Calculated properties

compound & space group & case & experiment & functional & remark & result \\
\hline
β-quartz SiO$_2$ & - & +3% biaxial strain in the (11-20) plane & unstrained SiO2 (P42/mnm): optical gap 8.75 eV (single crystal, 290 K, optical absorption threshold) & DFT-LDA & - & calculated minimum direct energy gap 5.410 eV \\
Ti$_2$ScYO$_6$ & P-3m1 & - & - & MACE-MPA-0 (machine-learned potential) & - & compression modulus 176 GPa \\
V2W3C2N3 & Pm & - & - & DFT-LDA & - & atomic volume 9.4 Å³ per atom \\
ZnMgSi$_2$N$_4$ & Pc & +5.4% shear strain between [010] and [001] & - & PBE+D4 & doubtful: it includes the strain energy of another functional's geometry & E$_{strained}$ − E$_{unstrained}$ 10.54 meV per atom \\
ordered W$_{0.5}$Mo$_{0.5}$N & P3m1 & +2.4% uniaxial strain along [11-20] & - & DFT (PBE) & - & electronic DOS in a window of about ±0.2 eV centered on the Fermi energy 0.363 states/eV per atom; E$_{strained}$ − E$_{unstrained}$ 9.157 meV per atom; longitudinal stress in uniaxial tension (+) or compression (−) 11.34 GPa \\
MnFe$_7$ & P-6m2 & - & - & MACE-MPA-0 (machine-learned potential) & - & formation enthalpy 0.08 eV/atom \\
Co3Cu & I4/mmm & +0.8% biaxial strain in the (110) plane & - & PET-OMat-S (machine-learned potential) & - & atomic volume 11.2 Å³ per atom \\
LuIn2Ga & P4/mmm & +1.6% uniaxial strain along [100], other dimensions held & - & DFT (PBEsol) & - & mean nearest-neighbor separation 3.114 Å; min. In–1NN distance 3.114 Å; d$_{max}$ from In to its first coordination shell 3.156 Å \\
LaBi3O8 & Cm & +4.5% biaxial strain in the (100) plane & - & DFT (r2SCAN) & - & calculated minimum direct energy gap 1.367 eV \\
Al$_2$GaInAsSb$_3$ & Pm & -1% uniaxial strain along [010] & - & DFT (r2SCAN) & - & atomic volume 28.7 Å³ per atom \\
CuPt-type GaAs$_{0.5}$Sb$_{0.5}$ & - & -2% uniaxial strain along [1-100] & - & MACE-MPA-0 (machine-learned potential) & - & atomic volume 26.6 Å³ per atom \\
ZnPbSe$_2$ & P3m1 & - & - & PET-OMat-S (machine-learned potential) & - & atomic volume 31.0 Å³ per atom \\
Ni$_2$PdCo & I4/mmm & - & - & EAM (force field) & - & C44 86.53 GPa; Hill-averaged Poisson ratio 0.342 \\
ordered Sn$_{1.5}$Si$_{1.5}$C & P3m1 & - & - & PET-OMAD-S (machine-learned potential) & - & atomic volume 21.4 Å³ per atom \\
Ni2AsBr & P3m1 & at 4 GPa & - & rVV10 & - & lattice parameter along the a axis 3.590 Å; mass density 6.172 g cm⁻³; mean nearest-neighbor separation 2.369 Å; average distance from the Ni site to its 7 nearest neighbors 2.463 Å \\
L12 Ni$_3$Ge & - & - & - & DFT (PBEsol) & - & average Fermi velocity 1.632 10⁵ m/s \\
FeZnO2 & P-6m2 & - & - & DFT (PBEsol) & not the ground state & electronic DOS in a window of about ±0.2 eV centered on the Fermi energy 0.727 states/eV per atom; average Fermi velocity 1.727 10⁵ m/s; spin polarisation in the vicinity of the Fermi level -96.14 %; maximum spin magnetic moment on a single atom 3.581 μ_B \\
BSb & P6$_3$mc & - & - & DFT (PBE) & - & calculated minimum direct energy gap 1.343 eV \\
GeBiGaS$_4$ & I-4m2 & at 0.5 GPa & - & LAK & doubtful: the gap is so narrow that the bands may be crossed or inverted & calculated minimum direct energy gap 1.146 eV \\
SnTiSe$_4$ & - & free-standing 2D crystal, +1.5% biaxial strain in its plane & - & DFT-LDA & - & calculated band gap E$_g$ 0.00 eV \\
La2HfN2Te2 & P-6m2 & - & - & DFT (PBE) & - & electronic DOS in a window of about ±0.2 eV centered on the Fermi energy 0.507 states/eV per atom \\
L10 PtFe & P4/mmm & - & ordered moment 2.8 μB (for Fe, by neutron diffraction, on a bulk sample) & DFT (PBE) & - & electronic DOS in a window of about ±0.2 eV centered on the Fermi energy 0.672 states/eV per atom; average Fermi velocity 5.023 10⁵ m/s; spin polarisation in the vicinity of the Fermi level -41.08 %; maximum spin magnetic moment on a single atom 2.944 μ_B; polarization-averaged intraband plasma energy 6.513 eV; bare in-plane plasma frequency ω$_p$,ab 6.754 eV \\
AlInScN$_3$ & P3m1 & -0.75% uniaxial strain along [11-20] & - & DFT (r2SCAN) & - & lattice parameter along the a axis 3.125 Å; c lattice constant 30.56 Å; mass density 5.909 g cm⁻³; mean nearest-neighbor separation 2.171 Å; min. Sc–1NN distance 2.201 Å; d$_{max}$ from Sc to its first coordination shell 2.238 Å \\
In6PAs5 & P3m1 & +2.4% biaxial strain in the (0001) plane & - & DFT (PBEsol) & doubtful: differences from other cells or methods may come from unequal k-meshes, smearings or other settings; without LO-TO splitting & highest Γ-point phonon frequency 303 cm^-1 \\
L10 MnPd & P4/mmm & - & MnPd (CuAuI type, P4/mmm): ordered moment 4.4 μB (for Mn, 298 K, neutron diffraction) & DFT (PBEsol) & not the ground state & electronic DOS in a window of about ±0.2 eV centered on the Fermi energy 0.460 states/eV per atom; average Fermi velocity 6.068 10⁵ m/s; spin polarisation in the vicinity of the Fermi level -37.42 %; maximum spin magnetic moment on a single atom 3.862 μ_B \\
NdGa3 & Pm-3m & - & - & PBEsol+U & - & total magnetic moment per atom 0.00 μB per atom \\
ordered Sn$_{0.25}$Si$_{0.75}$O$_2$ & P3m1 & - & - & DFT (r2SCAN) & - & atomic volume 19.4 Å³ per atom \\
GeSi3O8 & P2/m & -1% biaxial strain in the (001) plane & - & DFT (PBEsol) & - & directionally averaged hole effective mass (harmonic mean) 1.311 mₑ \\
Sn$_2$TiSiO$_8$ & P-1 & - & - & DFT (PBEsol) & without LO-TO splitting & highest Γ-point phonon frequency 787 cm^-1 \\
ordered NbS$_{0.75}$Te$_{1.25}$ & Pm & - & - & rev-vdW-DF2 & - & electronic DOS in a window of about ±0.4 eV centered on the Fermi energy 0.596 states/eV per atom \\
Mg$_2$GeSiO$_6$ & R3 & - & - & MACE-MPA-0 (machine-learned potential) & - & isotropic shear modulus μ (Hill approximation) 105.6 GPa; Hill-averaged Young's modulus 263.9 GPa; C11 372.1 GPa; C12 131.6 GPa; C13 70.46 GPa; C33 309.6 GPa \\
rock-salt BN & - & - & BN (F-43m): bulk modulus 377 GPa (synchrotron powder diffraction in a diamond anvil cell to 66 GPa) & WC & - & compression modulus 384 GPa \\